DFT results

Q: What does DFT-LDA give for La2Mn2I in P-6m2?
A: The volume is 23.9 Å³ per atom.

Task: estimate the PBE+D3(BJ) result for trigonal Se in P3221 (-1% biaxial strain in the (0001) plane) (remark: doubtful: it relaxed to a cell whose proportions differ from the given one's by over 8%).
Answer: volume 24.1 Å³ per atom
As measured, unstrained Se (P3221) has a volume of 27.10 Å³/atom (diffraction).

Task: estimate the PET-MAD-S 1.6 (machine-learned potential) result for MgGeO3 (magnesium metagermanate) in C2/m, No. 12 (uniaxial strain ∥ [100]: +0.75%).
Answer: volume 10.9 Å³ per atom
Experiment gives unstrained MgGeO3 (C2/c) a volume of 10.88 Å³/atom (293 K, diffraction).

Q: What does DFT (PBEsol) give for double perovskite Ba2MnMoO6 in Fm-3m, No. 225 (remark: doubtful)?
A: The volume is 12.9 Å³ per atom.
Measurements on Ba2MnMoO6 (Fm-3m) find a volume of 13.69 Å³/atom (diffraction).

Q: What does MACE-MPA-0 (machine-learned potential) give for Hf3N4 (hafnium(IV) nitride) in I-43d, No. 220?
A: The volume is 15.5 Å³ per atom.

Task: estimate the DFT (PBEsol) result for MnFe3 in P4/mmm, No. 123.
Answer: volume 10.7 Å³ per atom

Task: estimate the DFT (PBE) result for ZrNbO4 in P-4m2, No. 115.
Answer: volume 11.1 Å³ per atom

Q: What does MACE-MPA-0 (machine-learned potential) give for In2GaAlO6 in P-6m2 (+3% uniaxial strain along [11-20])?
A: The volume is 11.7 Å³ per atom.

Task: estimate the DFT (PBE) result for NaW7 in P-4m2, No. 115 (-3% isotropic strain within the (110) plane).
Answer: volume 16.1 Å³ per atom

Q: What does PET-MAD-S 1.6 (machine-learned potential) give for Zn4S3Te in P3m1?
A: The volume is 21.7 Å³ per atom.

Task: estimate the PET-OMAD-S+D3(BJ) (machine-learned potential) result for Sb4SSeTe4 in C2/m, No. 12 (at 4 gigapascals).
Answer: volume 25.8 Å³ per atom

Task: estimate the DFT (PBEsol) result for Cd3Zn3S5Se in Pmm2 (at 12 GPa).
Answer: volume 16.4 Å³ per atom

Q: What does SCAN give for chalcopyrite magnesium silicon phosphide?
A: The volume is 20.7 Å³ per atom.
Experimentally, MgSiP2 (I-42d) has a volume of 20.65 Å³/atom (diffraction).

Q: What does revTPSS give for CuAu-I ordered InGaAs2 in P-4m2?
A: The volume is 25.6 Å³ per atom.

Q: What does DFT (PBEsol) give for pyrochlore Y2Mn2O7 (+1.5% isotropic strain within the (001) plane)?
A: The volume is 11.1 Å³ per atom.
Measurements on unstrained Y2Mn2O7 (Fd-3m) find a volume of 11.06 Å³/atom (298 K, diffraction).

Task: estimate the DFT (PBEsol) result for GaAlAsSb in P3m1, No. 156 (at 0.5 gigapascals).
Answer: volume 25.5 Å³ per atom

Q: What does rev-vdW-DF2 give for Ge3SiC4 in P3m1, No. 156?
A: The volume is 16.6 Å³ per atom.

Task: estimate the DFT (PBE) result for CdHgS2 in P3m1.
Answer: volume 26.6 Å³ per atom

Task: estimate the DFT (PBEsol) result for LiBiSeTe in Pmn21 (+1% uniaxial strain along [001]).
Answer: volume 27.0 Å³ per atom

Q: What does DFT (PBEsol) give for SiO2 (silica) in P6_222, No. 180 (-1.2% isotropic strain within the (10-10) plane)?
A: The volume is 13.9 Å³ per atom.
As measured, unstrained SiO2 (P6222) has a volume of 13.23 Å³/atom (diffraction).

Task: estimate the DFT (PBE) result for GeSi2N4 in Pm (-1% uniaxial strain along [001]).
Answer: volume 11.2 Å³ per atom

Task: estimate the PET-OMAD-S (machine-learned potential) result for Sn2S3Se in Imm2, No. 44 (uniaxial strain ∥ [100]: -1.2%).
Answer: volume 23.5 Å³ per atom

Task: estimate the PET-OMat-S (machine-learned potential) result for WTiV2O8 in C2/m, No. 12 (uniaxial strain ∥ [100]: +4.5%).
Answer: volume 11.3 Å³ per atom

Q: What does DFT (PBEsol) give for Hf3SnO8 in P-4m2 (at 4 GPa)?
A: The volume is 10.8 Å³ per atom.